First-principles data

DFT-PBEsol predicts that B1 potassium fluoride has a computed band-gap energy of 6.19 eV. Experiment gives it a band gap of 11.0 eV (NaCl structure, approximate value).
DFT-PBEsol predicts that CaCuP (P6$_3$/mmc) has a computed band-gap energy of 0.00 eV. In the lab, CaCuP (hexagonal, planar Cu-P sheets, P63/mmc) shows a band gap of 0.9 eV (film, optical transmission and reflection).
GW (G₀W₀@PBEsol) predicts that InScN$_2$ (P3m1) has a computed band-gap energy of 2.25 eV.
HSE03 predicts that AlBAs$_2$ (R3m) has a computed band-gap energy of 0.92 eV.